Calculated properties

[optPBE-vdW] ordered In0.25Al0.75P0.5Sb0.25As0.25 (space group Cm), +2% biaxial strain parallel to (100), zero out-of-plane strain: effective mass of electrons = 0.12 m_0
[HSE06] CaRuCoO6 (space group P-31m), cell parameters taken from SrRuCoO6: net spin moment = 0.16 μ_B/atom
[M06-SX] ZnVPO6 (space group Cm): computed minimum direct energy gap = 4.768 eV
[PBEsol] Ti2WPt3 (space group P3m1), P = 3 GPa (remark: doubtful: the average over energy may be far from the value at the Fermi level itself, and can even change the other way): density of states N(E) averaged over approximately EF ± 0.2 eV = 1.095 states/eV per atom
[PBEsol] Ge6Se5Te (space group C2/m), P = 0.5 GPa: V/N = 22.0 Å^3/atom
[HLE17] H5NCl2 (space group Imm2), strained +3.6% in shear between [010] and [001]: computed band gap Eg = 6.76 eV
[MS1] Pt5AuP (space group P4/mmm): V/N = 15.1 Å^3/atom
[r2SCAN+D3(BJ)] GePBr (space group P63mc), P = 3 GPa: volume change = -7.569 %
[HSE06] RuIn3 (space group P42/mnm): V/N = 22.3 Å^3/atom
[MACE-MPA-0 (machine-learned potential)] Zr2Nb2Cr6CoNi (space group P2/m) (remark: without LO-TO splitting): maximum zone-center phonon frequency (no LO-TO splitting) = 288 cm^-1
[PET-OMat-S (machine-learned potential)] Ga4In4P5As3 (space group Pmm2): bulk modulus = 60 GPa
[r2SCAN] HgCuSSe (space group P3m1): density ρ = 6.806 g/cm3, average nearest-neighbor distance = 2.395 Å, cell length a = 3.980 Å, length of lattice vector c = 13.34 Å, average nearest-neighbor distance at the 4-coordinate Cu site = 2.377 Å
[MS2] D019 WIr3, biaxially strained by +0.8% in the (11-20) plane: density of states N(E) averaged over approximately EF ± 0.2 eV = 0.537 states/eV per atom
[rVV10] C8H8N4O2 (space group P21/c), P = 2 GPa: V/N = 8.1 Å^3/atom; vs experiment: C8H8N4O2 (P21/c) at ambient pressure: volume = 8.95 Å³/atom (100 K, diffraction)
[LDA] VI3 (space group C2/m): V/N = 32.2 Å^3/atom
[LDA] PbZn2O3 (space group Immm) (remark: doubtful: it includes the strain energy of another functional's geometry): formation energy from the elements = -1.48 eV per atom
[optB88-vdW] Nb8Re (space group I4/mmm), P = 8 GPa: density of states N(E) averaged over approximately EF ± 0.2 eV = 1.064 states/eV per atom
[HSE06+D3] C9H7P3 (space group P-1), biaxially strained by -1% in the (001) plane: computed minimum direct energy gap = 1.967 eV, elastic strain energy = -0.043 meV/atom, mean biaxial stress (tension positive) = -0.144 GPa
[MS2] BaPdGa6 (space group P4/mmm) (remark: doubtful): density of states N(E) averaged over approximately EF ± 0.2 eV = 0.349 states/eV per atom
[PET-OMat-S (machine-learned potential)] BaCoRhP2 (space group I-4m2): formation energy from the elements = -0.89 eV per atom
[r2SCAN] ZrCo7 (space group P-6m2), cell parameters taken from TiCo7: bulk modulus = 244 GPa
[PBEsol0] BiN2F5 (space group Immm), biaxially strained by -1.5% in the (100) plane: computed band gap Eg = 5.13 eV
[rVV10] Fe2CoGe (space group P4/mmm): bulk modulus = 180 GPa
[r2SCANh] chalcopyrite silver gallium disulfide, biaxially strained by +1.6% in the (100) plane: computed band gap Eg = 2.14 eV; vs experiment: unstrained AgGaS2 (I-42d): band gap = 2.65 eV
[optB88-vdW] GaB2P3 (space group Imm2): computed band gap Eg = 0.56 eV
[PBEsol+DMFT] ZrVS2Se2 (space group P-6m2), cell parameters taken from MoVS2Se2: computed band gap Eg = 0.00 eV
[GW (G₀W₀@r2SCAN)] Al2Ga2SnO8 (space group C2/m): computed band gap Eg = 5.41 eV
[AM05] Cu3Au-type MnPt3, up-up-down-down antiferromagnetic order (remark: doubtful): energy relative to the ferromagnetically initialized state = 12.50 meV per Mn atom
[PBEsol] D03 Fe3Ge: cell length a = 5.634 Å, density ρ = 8.921 g/cm3, average nearest-neighbor distance = 2.440 Å; vs experiment: Fe3Ge (Fm-3m): a = 5.77 Å (nanostructure, HAADF-STEM)
[PBEsol] Zr5Se8 (space group R-3m): V/N = 22.9 Å^3/atom
[MACE-MPA-0 (machine-learned potential)] Sr4Ni3Sb (space group Pmm2): lowest ω_opt(Γ) (< 0 if imaginary) = 41.30 cm^-1
[PBEsol] LaMnSbO6 (space group P312): largest on-site spin moment = 2.693 μB, MCA energy (positive for easy-axis anisotropy) = 0.001 meV/atom, magnetocrystalline anisotropy energy density (positive for an easy axis) = 0.013 MJ/m³, orbital moment of the most magnetic element = -0.022 μB